First-principles data

| Crystal | Space group | Theory | Formation enthalpy [eV/atom] | observed |
|---|---|---|---|---|
| tetragonal CuLaSrO<sub>4</sub> | No. 107 | r2SCAN meta-GGA | -2.50 | - |
| SrCl2·2H2O | C2/c | r²SCAN+rVV10 | -1.72 | formation enthalpy = -1437 kJ/mol for SrCl2(H2O)2 (298.15 K) |
| PdPS | Pbcn | r²SCAN+rVV10 | -0.51 | - |
| tetragonal CdHgS<sub>2</sub> | No. 115 | r²SCAN+rVV10 | -0.49 | - |
| alpha-V<sub>2</sub>Pb<sub>3</sub>O<sub>8</sub> | No. 5 | r2SCAN meta-GGA | -2.08 | V2Pb3O8 (P21/c): formation enthalpy = -567.7 kcal/mol (powder, 298.15 K, from the elements, solution calorimetry) |
| rhombohedral SnBi<sub>3</sub>Ag<sub>3</sub>S<sub>8</sub> | No. 166 | r2SCAN meta-GGA | -0.35 | - |
| trigonal ZnHg<sub>2</sub>S<sub>3</sub> | No. 156 | r2SCAN meta-GGA | -0.43 | - |
| trigonal Dy<sub>2</sub>O<sub>2</sub>CN<sub>2</sub> | No. 164 | r2SCAN meta-GGA | -2.43 | - |
| monoclinic LaCO | No. 12 | r2SCAN meta-GGA | -2.13 | formation enthalpy = -1339 kJ/mol for La2O2C2, or -2.313 eV/atom (CO equilibrium pressure over La2O3 + C) |
| cubic Rh<sub>4</sub>Cu<sub>3</sub>CaO<sub>12</sub> | No. 204 | r2SCAN meta-GGA | -1.13 | - |
| cubic Al<sub>12</sub>Mo | No. 204 | r2SCAN meta-GGA | -0.11 | - |
| tetragonal ThOS | No. 129 | r2SCAN meta-GGA | -3.36 | - |